{"formula": "γ-Ca2SiO4", "sg": "Pnma", "case": "-1% biaxial strain in the (100) plane", "xc": "DFT-PBEsol", "lattice constant a [Å]": 11.32, "lattice constant b [Å]": 6.660, "lattice constant c [Å]": 5.020, "density [g/cm³]": 3.023, "mean distance to the nearest neighbour [Å]": 1.831, "shortest distance from Si to its first shell of neighbours [Å]": 1.632, "lab value": "Ca2SiO4 (gamma orthorhombic, Pnma): a = 11.214, b = 6.758, c = 5.076 Å (powder, Pnma setting, X-ray diffraction, on the paper's own axes); unstrained Ca2SiO4 (γ, Pnma): density 2.96 g/cm³ (powder, X-ray diffraction)"}